{"formula": "CuMg14FeO16", "sg": "Pmmm", "xc": "r²SCAN+U", "cell volume per atom [A^3/atom]": 9}
{"formula": "Ca2Ag3InGe4", "sg": "P-4m2", "xc": "r2SCAN meta-GGA", "cell volume per atom [A^3/atom]": 21}
{"formula": "K2Zr2O5", "sg": "Pnna", "xc": "r2SCAN meta-GGA", "cell volume per atom [A^3/atom]": 15, "experiment": "volume 15.36 Å³/atom (diffraction)"}
{"formula": "Fe2Pd3Pt2", "sg": "C2/m", "xc": "r2SCAN meta-GGA", "cell volume per atom [A^3/atom]": 14}
{"formula": "PrH2Br", "sg": "R-3m", "xc": "r²SCAN+rVV10", "cell volume per atom [A^3/atom]": 18}
{"formula": "ordered Ga0.5Al0.5Sb", "sg": "P-4m2", "xc": "r²SCAN+rVV10", "cell volume per atom [A^3/atom]": 29}
{"formula": "La2Pt3AgZn4", "sg": "P-4m2", "xc": "r2SCAN meta-GGA", "cell volume per atom [A^3/atom]": 20}
{"formula": "Pd8GaSb2", "sg": "C2/m", "xc": "r2SCAN meta-GGA", "cell volume per atom [A^3/atom]": 16}
{"formula": "Ni2PtSe4", "sg": "Fd-3m", "xc": "r2SCAN meta-GGA", "cell volume per atom [A^3/atom]": 19}
{"formula": "Nb5Fe", "sg": "Cmmm", "xc": "r2SCAN meta-GGA", "cell volume per atom [A^3/atom]": 17}
{"formula": "MgHf2Zr2", "sg": "C2/c", "xc": "r2SCAN meta-GGA", "cell volume per atom [A^3/atom]": 23}
{"formula": "La3LuZr4O14", "sg": "R-3m", "xc": "r2SCAN meta-GGA", "cell volume per atom [A^3/atom]": 14}